Simulation summary

Task: estimate the r2SCAN result for Ca6MgAg2 (Immm).
Answer: volume 32.9 Å³ per atom

Q: What does r2SCAN give for PbFCl-type LaSeF (P4/nmm)?
A: The volume is 20.6 Å³ per atom.

Q: What does r2SCAN give for IrB3 (P63/mmc)?
A: The volume is 8.5 Å³ per atom.

Q: What does r2SCAN give for Y2AgSe (Cmcm)?
A: The volume is 24.5 Å³ per atom.

Q: What does r²SCAN+rVV10 give for Bi2GeTe4 (R3m)?
A: The volume is 32.6 Å³ per atom.
Experiment gives Bi2GeTe4 (R-3m) a volume of 29.61 Å³/atom (diffraction).

Q: What does vdW-DF-cx give for BiSe2 (C2/m)?
A: The volume is 26.8 Å³ per atom.

Task: estimate the r2SCAN result for BaSrPb2O6 (Pmc21).
Answer: volume 15.3 Å³ per atom

Q: What does r2SCAN give for Ru5Ir7 (Cm)?
A: The volume is 13.9 Å³ per atom.

Q: What does r²SCAN+rVV10 give for cuprite-type Ag2O?
A: The volume is 17.6 Å³ per atom.
In the lab, Ag2O (Pn-3m) shows a volume of 17.50 Å³/atom (diffraction).

Task: estimate the r2SCAN result for trirutile Ta2VO6.
Answer: volume 11.5 Å³ per atom
Experimentally, Ta2VO6 (P42/mnm) has a volume of 11.05 Å³/atom (diffraction).

Q: What does r²SCAN+rVV10 give for β-SrCN2?
A: The volume is 17.0 Å³ per atom.
Measurements on it find a volume of 17.12 Å³/atom (293 K, diffraction).

Task: estimate the r2SCAN result for BaCaPb (Pnma).
Answer: volume 38.9 Å³ per atom

Task: estimate the r²SCAN+rVV10 result for ordered Hf0.5Zr0.5Tc (Fm-3m).
Answer: volume 17.2 Å³ per atom

Task: estimate the r²SCANh result for Mg15ZnSn16O48 (R3).
Answer: volume 11.2 Å³ per atom

Q: What does r2SCAN give for TiOF (P42/m)?
A: The volume is 11.4 Å³ per atom.

Task: estimate the r2SCAN result for Hf16N (P-3m1) (NM calculation).
Answer: volume 21.2 Å³ per atom

Q: What does HSE06 give for NaInTe2 (Ibam)?
A: The volume is 32.1 Å³ per atom.
In experiments on NaInTe2 (I4/mcm), the volume is 31.53 Å³/atom (diffraction).

Q: What does r2SCAN give for ordered Sn0.875Si0.125O2 (Immm)?
A: The volume is 11.5 Å³ per atom.

Task: estimate the r2SCAN result for Pt (NM calculation).
Answer: volume 15.3 Å³ per atom
When Pt (Fm-3m) is measured, the volume is 15.09 Å³/atom (diffraction).

Task: estimate the r2SCAN result for Sr2ZnN2 (I4/mmm).
Answer: volume 19.0 Å³ per atom
Experiment gives it a volume of 19.24 Å³/atom (diffraction).

Q: What does r2SCAN give for CaSnGeO5 (C2/c)?
A: The volume is 12.9 Å³ per atom.

Task: estimate the r²SCAN+rVV10 result for ScCd3 (P63/mmc).
Answer: volume 20.7 Å³ per atom
Measurements on it find a volume of 21.05 Å³/atom (diffraction).

Task: estimate the HSEsol result for Cs8LaSm7Ge8Se32 (P1).
Answer: volume 31.1 Å³ per atom

Q: What does r2SCAN give for WPd72Si23 (P1)?
A: The volume is 14.6 Å³ per atom.